{"formula": "PbSiP2", "sg": "P3m1", "xc": "r²SCAN+rVV10", "mean atomic volume [Å³ per atom]": 26.0}
{"formula": "Pd2Au2In3Sn", "sg": "Amm2", "case": "+1.2% axial strain in the [001] direction", "xc": "DFT-PBEsol", "DOS within ~0.4 eV of EF [states/eV per atom]": 0.340, "uniaxial normal stress (compression negative) [GPa]": 1.028}
{"formula": "FeCoNi", "sg": "P2/m", "xc": "DFT (LDA)", "net spin moment [μ_B/atom]": 1.60, "observed": "Fe0.3333Co0.3333Ni0.3333 (alloy, Fm-3m): saturation moment per atom 1.7 μB (5 K, SQUID magnetometry)"}
{"formula": "Al2InGaO6", "sg": "P-3m1", "case": "+0.75% axial strain in the [0001] direction", "xc": "DFT (LDA)", "theoretical bandgap energy [eV]": 2.82}
{"formula": "Si2CGe", "sg": "P-4m2", "case": "(001) biaxial strain, ε = -1%", "xc": "PET-OMAD-S (machine-learned potential)", "remark": "without LO-TO splitting", "highest optical phonon frequency at Γ [cm⁻¹]": 640}
{"formula": "AuCuSn2", "sg": "P-3m1", "case": "+1.5% strain along [1-100], no Poisson relaxation", "xc": "DFT (LDA)", "remark": "doubtful: the k-mesh, or the interpolation on it, may be too coarse", "DOS within ~0.2 eV of EF [states/eV per atom]": 0.346, "average Fermi velocity [10⁵ m/s]": 10.84}
{"formula": "NaAg3Al", "sg": "P6/mmm", "xc": "PET-MAD-S 1.6 (machine-learned potential)", "mean atomic volume [Å³ per atom]": 19.3}
{"formula": "InAlO3", "sg": "R32", "case": "+2.25% strain along [1-100], no Poisson relaxation", "xc": "PET-MAD-S 1.6 (machine-learned potential)", "strain energy [meV per atom]": 5.981, "uniaxial normal stress (compression negative) [GPa]": 7.904}
{"formula": "Ba2TiRuO6", "sg": "P4/mmm", "xc": "DFT-r2SCAN", "remark": "doubtful", "largest local spin magnetic moment μ_spin [μB]": 1.415}
{"formula": "Ba2BiTaO6", "sg": "Amm2", "case": "initial space group Amm2", "xc": "MACE-MPA-0+D3(BJ) (machine-learned potential)", "mean atomic volume [Å³ per atom]": 16.8}
{"formula": "Pt6Ge2Si", "sg": "P-6", "case": "(11-20) plane strained biaxially by -2.4%, remaining dimensions unchanged", "xc": "MACE-MPA-0 (machine-learned potential)", "strain energy [meV per atom]": 24.27, "mean in-plane stress σ∥ (positive = tensile) [GPa]": -11.42}
{"formula": "Zn3InScO6", "sg": "R3m", "case": "+1% axial strain in the [11-20] direction", "xc": "DFT-r2SCAN", "me* [m₀]": 0.31}